In the lab, BiUTe (P4/nmm) shows a saturation moment per atom of 0.7333 μB (single crystal, along c, 2 K, VSM magnetisation against field).
Task: estimate the HSE06 hybrid DFT result for BiUTe in No. 129.
Answer: net magnetic moment μ 1.0 μB per atom

Task: estimate the HISS result for Bi4Ti in No. 15.
Answer: electronic DOS in a window of about ±0.4 eV centered on the Fermi energy 0.465 states/eV per atom

Task: estimate the r2SCAN meta-GGA result for the NiCoGe2(010) surface in No. 31 (15.9 Å film).
Answer: electronic DOS in a window of about ±0.2 eV centered on the Fermi energy 0.585 states/eV per atom

Task: estimate the r2SCAN meta-GGA result for the Bi_Si defect in AlSiCN in No. 156 (1 in 18).
Answer: cell length a 3.111 Å, cell length c 5.068 Å, mean dopant-site bond length (CN = 4) 2.210 Å and atomic volume change ΔΩ/Ω_0 2.228 %

Task: estimate the HSE06 hybrid DFT result for the Cd_V defect in VNi2AgS4 in No. 111 (1 in 4).
Answer: cell spin magnetic moment 11 μ_B and maximum local spin moment 1.333 μ_B

Q: What does r2SCAN+SOC give for the Hg_Zn defect in ordered Mg0.75Zn0.25Pt in No. 12 (1 in 4)?
A: The substitutional energy is 1.2 eV.

Q: What does r2SCAN+rVV10 give for the V_Te^0 defect (site 1 of 3) in W3TaSe5Te3 in No. 156 (48-atom cell, from the pure elements)?
A: The energy of formation is 2.6 eV.

Task: estimate the DFT-LDA result for the V_N^0 defect (site 4 of 7) in Al4Ga4N7P in No. 8 (32-atom cell, from the pure elements) (remark: doubtful: it includes the strain energy of another functional's geometry).
Answer: energy of formation 4.1 eV

Task: estimate the r2SCAN meta-GGA result for the (100) surface of YFeIrSi2 in I-4m2 (4.0 Å film).
Answer: workfunction 4.0 eV

Task: estimate the SOGGA result for the Pd_Te defect (3-fold site) in beta-As2Te3 in No. 166 (1 in 21) (remark: doubtful: it includes the strain energy of another functional's geometry).
Answer: substitutional energy 0.5 eV

Task: estimate the DFT (PBEsol) result for the Bi_Si defect in CuLa3SiS7 in No. 173 (1 in 4).
Answer: cell spin magnetic moment 0.992 μ_B and maximum local spin moment 0.165 μ_B

Task: estimate the MACE-MPA-0 (machine-learned potential) result for Cu2NiCo2 in No. 107.
Answer: bulk modulus B 173 GPa

Task: estimate the DFT (PBEsol) result for the CuTi6Te2(10-10) surface in No. 189 (12.2 Å film).
Answer: surface formation energy 1.5 J m-2

Q: What does r2SCAN meta-GGA give for the Au_Pd defect in Al4PdIr3La2 in No. 115 (1 in 4)?
A: The electronic DOS in a window of about ±0.4 eV centered on the Fermi energy is 0.624 states/eV per atom.

Task: estimate the r2SCAN meta-GGA result for the Fe_Cu defect in CuZrSiP in No. 129 (1 in 8) (remark: doubtful).
Answer: substitutional energy 0.2 eV

Task: estimate the HSE06 hybrid DFT result for the N_C defect in a sheet of Nb2CSe2 (1 in 9) (remark: doubtful: the cells may differ in a second way, such as a distortion that only some of them made, so their differences needn't come from the stated change).
Answer: electronic DOS in a window of about ±0.4 eV centered on the Fermi energy 0.156 states/eV per atom